Simulation summary

Within HSE06 hybrid DFT, Y3Cu2Zn2P5 in R3m is found to have a calculated band gap of 0.00 eV.
Ca$_{3}$La$_{2}$Te$_{6}$ in No. 166 was studied in HSE06 hybrid DFT, where its calculated band gap equals 1.94 eV.
Li2ZnO2 in P3221 was studied in HSE06 hybrid DFT, where its calculated band gap equals 4.28 eV.
Within r2SCAN meta-GGA, silver pertechnetate (AgTcO$_{4}$) in No. 141 is found to have a calculated band gap of 2.19 eV.
Within DD-r2SCANH with spin-orbit coupling, Cs2HgTa2O7 in Imm2 is found to have a calculated band gap of 3.16 eV.
CsGaSe$_{3}$ in No. 14 was studied in GGA-PBE, where its calculated band gap equals 1.69 eV. Experiment gives CsGaSe3 (P21/c) an optical gap of 2.17 eV (at an unstated temperature, by diffuse reflectance, on a powder).
F$_{6}$IrSc in No. 148 was studied in r2SCAN meta-GGA, where its calculated band gap equals 2.58 eV.
Within r2SCAN+U, FO$_{3}$V$_{2}$ in No. 12 is found to have a calculated band gap of 0.74 eV.
Br$_{2}$Ca$_{6}$IN$_{3}$ in No. 164 was studied in r2SCANh, where its calculated band gap equals 3.41 eV.
CMo$_{2}$N$_{2}$Ta$_{3}$ in No. 139 was studied in GGA-PBE, where its calculated band gap equals 0.00 eV.
Within GGA-PBE, B$_{2}$F$_{7}$Na in No. 15 is found to have a calculated band gap of 7.95 eV.
Within HSE06 hybrid DFT, nitrosyl chloride (NOCl) in No. 62 is found to have a calculated band gap of 3.23 eV.
BaMg2Bi2 in P-3m1 was studied in HSEsol, where its calculated band gap equals 1.14 eV.
monoclinic TlAgAsTe₂ in P2₁/c was studied in r2SCAN+rVV10, where its calculated band gap equals 0.80 eV.
IO$_{4}$PPb$_{2}$ in No. 2 was studied in r2SCAN meta-GGA, where its calculated band gap equals 3.31 eV.
mercuric fluoride (HgF$_{2}$) in No. 62 was studied in HSE06 hybrid DFT, where its calculated band gap equals 2.37 eV.
Within r2SCAN meta-GGA, CSiTa$_{3}$ in No. 63 is found to have a calculated band gap of 0.00 eV.
TaNbO4I2 in Pm was studied in HSE06 hybrid DFT, where its calculated band gap equals 1.39 eV.
NaHg2O2Br in C2/c was studied in r2SCAN+rVV10, where its calculated band gap equals 1.93 eV.
KGaSn2S6 in P1 was studied in HSE06 hybrid DFT, where its calculated band gap equals 3.03 eV.
Within r2SCAN+U, Li$_{3}$Mo$_{4}$O$_{8}$ in No. 5 is found to have a calculated band gap of 1.39 eV.
zinc chloride (ZnCl$_{2}$) in No. 166 was studied in r2SCAN+rVV10, where its calculated band gap equals 4.95 eV.
Sn2ClF7 in P4mm was studied in HSE06 hybrid DFT, where its calculated band gap equals 3.82 eV.
Mn$_{3}$O$_{6}$Sr in No. 146 was studied in r2SCAN meta-GGA, where its calculated band gap equals 0.78 eV.
Within r2SCAN meta-GGA, H$_{6}$MgNi$_{2}$Ti in No. 38 is found to have a calculated band gap of 0.00 eV.
Within GGA-PBEsol, La3As4 in I-43d is found to have a calculated band gap of 0.00 eV.
Within HSE06 hybrid DFT, CuAu-ordered copper indium sulfide in No. 115 is found to have a calculated band gap of 1.20 eV. In the lab, CuInS2 (chalcopyrite, I-42d) shows a band gap of 1.53 eV (single crystal, 300 K, spectroscopic ellipsometry).
Within r2SCAN+rVV10, Mg(NO3)2 in Pa-3 is found to have a calculated band gap of 4.43 eV.
Within HSE06 hybrid DFT, AgLu$_{4}$Na$_{3}$O$_{8}$ in No. 166 is found to have a calculated band gap of 3.71 eV.
In$_{3}$N$_{5}$Y$_{2}$ in No. 36 was studied in r2SCAN meta-GGA, where its calculated band gap equals 1.58 eV.
Cl$_{6}$MnMo in No. 1 was studied in r2SCAN+U+rVV10, where its calculated band gap equals 0.76 eV.
BeMn$_{2}$Si$_{3}$ in No. 99 was studied in r2SCAN meta-GGA, where its calculated band gap equals 0.62 eV.